{"compound": "Mn3Pt", "space_group": "#115", "system": "-2.25% biaxial strain in (001), no Poisson relaxation", "method": "PBEsol", "electronic density of states near the Fermi level (within about 0.4 eV) [states/eV per atom]": 1.103, "maximum local spin moment [μ_B]": 2.268, "mean biaxial stress (tension positive) [GPa]": -8.478, "measured": "unstrained Mn3Pt (cubic, Pm-3m): ordered moment = 3 μB (for Mn, 77 K)"}
{"compound": "B2La", "space_group": "#191", "system": "(11-20)-plane biaxial strain: +3%", "method": "optB88-vdW", "remark": "doubtful", "strain energy [meV per atom]": 1.341}
{"compound": "O6PbRuSr2", "space_group": "#123", "method": "MACE-MPA-0 (machine-learned potential)", "remark": "without LO-TO splitting", "highest-frequency Γ mode without LO–TO splitting [cm⁻¹]": 725}
{"compound": "ordered Cd0.5Zn0.5Te", "space_group": "#156", "method": "r2SCAN", "relative total energy (P-4m2 phase taken as zero) [meV per atom]": 12.90}
{"compound": "CuPt-ordered AlGaAs2", "space_group": "R3m", "method": "PBE", "ρ [g/cm³]": 4.325, "mean nearest-neighbour distance [Å]": 2.484, "unit-cell edge length a [Å]": 4.061, "c lattice constant [Å]": 19.88, "average distance from the As site to its 4 nearest neighbors [Å]": 2.486}
{"compound": "ordered GeS0.4Te0.6", "space_group": "#139", "method": "PET-MAD-S 1.6 (machine-learned potential)", "average volume per atom [Å³/atom]": 24}
{"compound": "N2Zr3", "space_group": "#167", "system": "(10-10)-plane biaxial strain: -1%", "method": "r2SCAN", "c lattice constant [Å]": 15.55, "ρ [g/cm³]": 7.016, "mean nearest-neighbour distance [Å]": 2.245, "shortest Zr–neighbor distance in the first coordination shell [Å]": 2.241, "d_max from Zr to its first coordination shell [Å]": 2.306}
{"compound": "MoSe4Ti", "space_group": "#74", "method": "r2SCAN", "ρ [g/cm³]": 5.937, "mean nearest-neighbour distance [Å]": 2.553, "unit-cell edge length a [Å]": 6.947, "lattice constant b [Å]": 7.338, "c lattice constant [Å]": 10.09, "average distance from the Mo site to its 6 nearest neighbors [Å]": 2.554}
{"compound": "C2SiTa", "space_group": "#156", "system": "(0001)-plane biaxial strain: +1.5%", "method": "PBE", "strain perpendicular to the (0001) plane [%]": -0.860}
{"compound": "PbSi4C5", "space_group": "I-4", "method": "PET-MAD-S 1.6 (machine-learned potential)", "elastic modulus C44 [GPa]": 191.3, "Poisson's ratio (Hill)": 0.200, "polycrystalline P-wave velocity [km/s]": 8.529, "polycrystalline transverse sound velocity [km/s]": 5.224, "Debye characteristic temperature from elastic data [K]": 757.2}
{"compound": "wurtzite gallium arsenide", "method": "PBE+D3(BJ)", "remark": "without LO-TO splitting", "highest-frequency Γ mode without LO–TO splitting [cm⁻¹]": 270, "measured": "GaAs (P63mc): highest zone-centre phonon = 267 cm⁻¹ (nanostructure, Raman scattering at room temperature)"}
{"compound": "ordered Ta0.5Nb0.5W2", "space_group": "#216", "method": "PBEsol", "ρ [g/cm³]": 16.33, "mean nearest-neighbour distance [Å]": 2.779, "unit-cell edge length a [Å]": 7.432, "average distance from the W site to its 6 nearest neighbors [Å]": 2.628}
{"compound": "Ti3Al", "space_group": "P63/mmc", "method": "EAM (force field)", "average volume per atom [Å³/atom]": 17, "measured": "volume = 16.72 Å³/atom (300 K, diffraction)"}
{"compound": "WSe2 (tungsten diselenide)", "system": "2D slab", "method": "revPBE", "remark": "without LO-TO splitting", "highest-frequency Γ mode without LO–TO splitting [cm⁻¹]": 297}
{"compound": "vacancy-ordered double perovskite cesium hafnium iodide", "system": "(110)-plane biaxial strain: +1%", "method": "PBE", "average volume per atom [Å³/atom]": 49, "measured": "unstrained Cs2HfI6 (Fm-3m): volume = 43.46 Å³/atom (diffraction)"}
{"compound": "BiGaS3", "space_group": "#161", "method": "PW91", "calculated E_g [eV]": 0.9}
{"compound": "HgP4", "space_group": "P41212", "method": "PBEsol", "average volume per atom [Å³/atom]": 21}
{"compound": "FeMnNiPt", "space_group": "#47", "method": "PBEsol", "remark": "not the ground state", "magnetization M [Bohr magnetons per atom]": 1.4}
{"compound": "Ga4Te", "space_group": "#114", "method": "PBE", "electronic density of states near the Fermi level (within about 0.2 eV) [states/eV per atom]": 0.440}
{"compound": "Rb2PbO3", "space_group": "Cmcm", "method": "PBE", "effective mass of electrons [m₀]": 0.46}
{"compound": "cinnabar HgTe", "space_group": "P3121", "method": "PBEsol", "remark": "without LO-TO splitting", "highest-frequency Γ mode without LO–TO splitting [cm⁻¹]": 165, "measured": "HgTe (zinc blende, F-43m): highest zone-centre phonon = 116 cm⁻¹ (film, 1.5 K, resonant Raman scattering)"}
{"compound": "HfO5Ti2", "space_group": "#8", "system": "(001)-plane biaxial strain: -2.4%", "method": "PBE", "remark": "doubtful: it includes the strain energy of another functional's geometry", "strain energy [meV per atom]": 30.47}
{"compound": "beta-indium monoselenide", "system": "(0001)-plane biaxial strain: -4.5%", "method": "PBE+D3(BJ)", "average volume per atom [Å³/atom]": 28}
{"compound": "ordered AlAs0.5Sb0.5", "space_group": "#160", "system": "ε_[0001] = -4.5%, uniaxial", "method": "PBEsol", "remark": "without LO-TO splitting", "highest-frequency Γ mode without LO–TO splitting [cm⁻¹]": 372}
{"compound": "GeO6Si2", "space_group": "#21", "system": "(100)-plane biaxial strain: -2%", "method": "PBEsol", "effective mass of electrons [m₀]": 0.54}
{"compound": "Mo3P", "space_group": "I-42m", "system": "+1% biaxial strain in the (001) plane, other dimensions held", "method": "PBE", "calculated E_g [eV]": 0.0, "measured": "unstrained Mo3P (I-42m): band gap = 0 eV (a metal, no gap)"}
{"compound": "ordered Ge0.5Si0.5O2", "space_group": "#5", "system": "(001)-plane biaxial strain: +1.5%", "method": "PBE", "effective mass of electrons [m₀]": 0.59}
{"compound": "ZrSiO4 (zirconium silicate)", "space_group": "#13", "method": "PBE", "average volume per atom [Å³/atom]": 12, "measured": "ZrSiO4 (I41/amd): volume = 10.91 Å³/atom (diffraction)"}
{"compound": "GePt3S4", "space_group": "#47", "method": "PBE", "remark": "doubtful: it includes the strain energy of another functional's geometry", "E_form [eV/atom]": -0.2}
{"compound": "rutile (titanium dioxide)", "system": "(100)-plane biaxial strain: -1.2%", "method": "GFN1-xTB (tight binding)", "average volume per atom [Å³/atom]": 9, "measured": "unstrained TiO2 (P42/mnm): volume = 10.41 Å³/atom (diffraction)"}
{"compound": "Ga2NbSc", "space_group": "#123", "method": "PET-OMat-S (machine-learned potential)", "remark": "without LO-TO splitting", "highest-frequency Γ mode without LO–TO splitting [cm⁻¹]": 239}
{"compound": "HfSnS4", "space_group": "Cmmm", "method": "PBE", "electronic density of states near the Fermi level (within about 0.2 eV) [states/eV per atom]": 0.085}